Simulation summary

Q: What does r²SCAN give for Ti2Mo in I4/mmm, no. 139?
A: The a is 3.216 Å, the lattice parameter c is 9.539 Å, the density ρ is 6.454 g/cm3 and the mean NN distance is 2.693 Å.

Task: estimate the r²SCAN result for ScHfZr3 in Cm, no. 8 (+0.8% biaxial strain in the (001) plane).
Answer: a 10.21 Å, b 4.545 Å, lattice parameter c 7.189 Å, density ρ 7.055 g/cm3, mean NN distance 3.176 Å and shortest bond length from Hf to its first coordination sphere 3.190 Å

Experiment gives unstrained MgGeN2 (Pna21) a density of 4.41 g/cm³ (X-ray density, X-ray powder diffraction).
Q: What does r²SCAN give for MgGeN2 in I-42d, no. 122 (-3.6% biaxial strain in the (110) plane)?
A: The a is 4.665 Å, the lattice parameter c is 8.268 Å, the density ρ is 4.623 g/cm3, the mean NN distance is 1.893 Å, the shortest bond length from Mg to its first coordination sphere is 2.037 Å and the longest Mg bond length in the first coordination shell is 2.071 Å.

Q: What does HSE06 give for NaBiHf2O6 in Imm2, no. 44 (+2% uniaxial strain along [001])?
A: The a is 5.732 Å, the b is 7.932 Å, the lattice parameter c is 5.877 Å, the density ρ is 8.514 g/cm3, the mean NN distance is 2.115 Å and the shortest bond length from Bi to its first coordination sphere is 2.279 Å.

Q: What does r²SCAN give for Ba2BiSbO6 in C2/m, no. 12 (+2% uniaxial strain along [100])?
A: The a is 10.68 Å, the b is 6.017 Å, the lattice parameter c is 6.120 Å, the density ρ is 7.346 g/cm3, the mean NN distance is 2.180 Å and the shortest bond length from O to its first coordination sphere is 2.002 Å.

Task: estimate the r²SCAN result for PdCu4Sb in F-43m, no. 216 (at 8 GPa).
Answer: a 6.800 Å, density ρ 10.19 g/cm3, mean NN distance 2.537 Å, shortest bond length from Cu to its first coordination sphere 2.395 Å, longest Cu bond length in the first coordination shell 2.413 Å and volumetric strain -4.958 %

Q: What does r²SCAN give for SnSi3Ge4 in P3m1 (at 1.5 GPa)?
A: The a is 3.986 Å, the lattice parameter c is 13.17 Å, the density ρ is 4.523 g/cm3, the mean NN distance is 2.425 Å, the shortest bond length from Si to its first coordination sphere is 2.396 Å and the longest Si bond length in the first coordination shell is 2.586 Å.

Task: estimate the r2SCAN+rVV10 result for SnGeS2 in Pm.
Answer: a 4.632 Å, b 3.766 Å, lattice parameter c 5.678 Å, density ρ 4.567 g/cm3, mean NN distance 2.488 Å and conventional unit cell angle β 110.3 degrees

Q: What does r²SCAN give for Sc6O in P-31m, no. 162 (at 0.5 GPa)?
A: The a is 5.690 Å, the lattice parameter c is 5.204 Å, the density ρ is 3.252 g/cm3, the mean NN distance is 2.238 Å, the shortest bond length from Sc to its first coordination sphere is 2.238 Å and the longest Sc bond length in the first coordination shell is 2.238 Å.

Task: estimate the r²SCAN result for MoPd3 in R-3m, no. 166.
Answer: a 2.765 Å, lattice parameter c 27.17 Å, density ρ 11.50 g/cm3, mean NN distance 2.738 Å, shortest bond length from Pd to its first coordination sphere 2.729 Å and longest Pd bond length in the first coordination shell 2.812 Å

Task: estimate the r²SCAN result for Sn2Si3C3 in Pm, no. 6 (+0.5% biaxial strain in the (100) plane).
Answer: a 5.008 Å, b 3.156 Å, lattice parameter c 7.719 Å, density ρ 4.884 g/cm3, mean NN distance 1.969 Å and shortest bond length from Sn to its first coordination sphere 2.343 Å

Q: What does r²SCAN give for TaCoGe in P4/nmm, no. 129 (-0.75% uniaxial strain along [001])?
A: The a is 3.684 Å, the lattice parameter c is 6.157 Å, the density ρ is 12.42 g/cm3, the mean NN distance is 2.462 Å, the shortest bond length from Ta to its first coordination sphere is 2.635 Å and the longest Ta bond length in the first coordination shell is 2.735 Å.

Q: What does r²SCAN give for NbV2 in I41/amd, no. 141?
A: The a is 5.037 Å, the lattice parameter c is 7.133 Å, the density ρ is 7.149 g/cm3, the mean NN distance is 2.664 Å and the mean Nb–neighbor distance (16 nearest neighbors) is 2.987 Å.

Task: estimate the HSE06 result for Cd3In2GaP3Se3 in Cm, no. 8.
Answer: a 7.207 Å, b 12.49 Å, lattice parameter c 7.367 Å, density ρ 5.119 g/cm3, mean NN distance 2.509 Å and conventional unit cell angle β 109.0 degrees

Task: estimate the r²SCAN result for Sr2Fe2OS2Cl2 in I4/mmm, no. 139 (-2% uniaxial strain along [001]).
Answer: a 4.251 Å, lattice parameter c 19.03 Å, density ρ 4.230 g/cm3, mean NN distance 2.565 Å, shortest bond length from S to its first coordination sphere 2.661 Å and longest S bond length in the first coordination shell 2.661 Å

Task: estimate the r²SCAN result for BaCaTe2 in P4/mmm, no. 123.
Answer: a 4.791 Å, lattice parameter c 6.770 Å, density ρ 4.622 g/cm3 and mean NN distance 3.385 Å

Experiment gives NbTe2 (P-3m1) a = 3.66 Å (nanostructure). Experiment gives unstrained NbTe2 (C2/m) a density of 7.6 g/cm³.
Q: What does r2SCAN+D3(BJ) give for 1T-NbTe2 (+0.75% uniaxial strain along [11-20])?
A: The a is 3.691 Å, the lattice parameter c is 6.836 Å, the density ρ is 7.136 g/cm3, the mean NN distance is 2.795 Å, the shortest bond length from Nb to its first coordination sphere is 2.795 Å and the longest Nb bond length in the first coordination shell is 2.800 Å.

Q: What does r2SCAN+D3(BJ) give for SnTiTe4 in P2/m, no. 10 (at 1.5 GPa)?
A: The a is 6.258 Å, the b is 3.851 Å, the lattice parameter c is 7.186 Å, the density ρ is 6.495 g/cm3, the mean NN distance is 2.789 Å and the average distance from the Sn site to its 6 nearest neighbors is 2.937 Å.

Measurements on unstrained InSe (rhombohedral, R3m) find a = 4 Å (X-ray diffraction) and a density of 5.53 g/cm³.
Q: What does r2SCAN+D3(BJ) give for γ-InSe in R3m, no. 160 (+3% uniaxial strain along [1-100])?
A: The a is 4.106 Å, the lattice parameter c is 25.08 Å, the density ρ is 5.374 g/cm3, the mean NN distance is 2.650 Å, the shortest bond length from In to its first coordination sphere is 2.650 Å and the longest In bond length in the first coordination shell is 2.789 Å.

Q: What does r²SCAN give for LaPt3B in P4mm?
A: The a is 4.040 Å, the lattice parameter c is 5.140 Å, the density ρ is 14.55 g/cm3 and the mean NN distance is 2.326 Å.

Task: estimate the r²SCAN result for CsKZrF6 in P312, no. 149.
Answer: a 6.448 Å, lattice parameter c 5.788 Å, density ρ 3.005 g/cm3, mean NN distance 2.200 Å, shortest bond length from F to its first coordination sphere 2.020 Å and longest F bond length in the first coordination shell 2.020 Å

Q: What does r²SCAN give for Ga4AsSb3 in I-42m, no. 121?
A: The a is 6.019 Å, the lattice parameter c is 12.02 Å, the density ρ is 5.485 g/cm3 and the mean NN distance is 2.546 Å.

Task: estimate the HSE06 result for Rb2CdSnCl6 in R-3, no. 148.
Answer: a 7.660 Å, lattice parameter c 18.26 Å, density ρ 3.300 g/cm3, mean NN distance 2.799 Å and mean Rb–neighbor distance (9 nearest neighbors) 3.641 Å

Q: What does r²SCAN give for LaLuO3 in P-6m2, no. 187?
A: The a is 6.100 Å, the lattice parameter c is 3.101 Å, the density ρ is 6.014 g/cm3, the mean NN distance is 2.298 Å and the mean Lu–neighbor distance (6 nearest neighbors) is 2.266 Å.

Q: What does HSE06 give for InAsO3 in R3m, no. 160?
A: The a is 5.811 Å, the lattice parameter c is 8.031 Å, the density ρ is 5.043 g/cm3 and the mean NN distance is 1.856 Å.

Task: estimate the r²SCAN result for Mg5ZnO6 in P4/mmm, no. 123 (+2% biaxial strain in the (001) plane).
Answer: a 3.037 Å, lattice parameter c 12.46 Å, density ρ 4.087 g/cm3, mean NN distance 2.071 Å, shortest bond length from Zn to its first coordination sphere 2.101 Å and longest Zn bond length in the first coordination shell 2.148 Å

Q: What does r²SCAN give for BaAgGa3 in I4mm, no. 107?
A: The a is 4.537 Å, the lattice parameter c is 11.17 Å, the density ρ is 6.560 g/cm3, the mean NN distance is 2.838 Å, the shortest bond length from Ag to its first coordination sphere is 2.677 Å and the longest Ag bond length in the first coordination shell is 2.715 Å.

Task: estimate the r²SCAN result for PdCo8 in I4/mmm, no. 139 (+3% biaxial strain in the (001) plane).
Answer: a 7.814 Å, lattice parameter c 3.413 Å, density ρ 9.210 g/cm3, mean NN distance 2.456 Å, shortest bond length from Pd to its first coordination sphere 2.565 Å and longest Pd bond length in the first coordination shell 2.636 Å

Q: What does r²SCAN give for MoCr7 in I4/mmm, no. 139 (-1% biaxial strain in the (001) plane)?
A: The a is 4.027 Å, the lattice parameter c is 11.59 Å, the density ρ is 8.125 g/cm3, the mean NN distance is 2.465 Å, the shortest bond length from Mo to its first coordination sphere is 2.504 Å and the longest Mo bond length in the first coordination shell is 2.504 Å.

Q: What does r²SCAN give for YLu3Zr2P6 in Amm2 (-0.75% biaxial strain in the (010) plane)?
A: The a is 5.415 Å, the b is 5.466 Å, the lattice parameter c is 16.22 Å, the density ρ is 6.793 g/cm3, the mean NN distance is 2.674 Å and the shortest bond length from Lu to its first coordination sphere is 2.681 Å.

Q: What does PBEsol give for CrMnCoSi in F-43m, no. 216 (remark: doubtful)?
A: The a is 5.594 Å, the density ρ is 7.360 g/cm3 and the mean NN distance is 2.422 Å.

Task: estimate the HSE06+D3 result for HgPtCl6 in C2/m, no. 12 (+3% uniaxial strain along [001]).
Answer: a 6.370 Å, b 10.62 Å, lattice parameter c 6.548 Å, density ρ 4.871 g/cm3, mean NN distance 2.350 Å and shortest bond length from Hg to its first coordination sphere 2.594 Å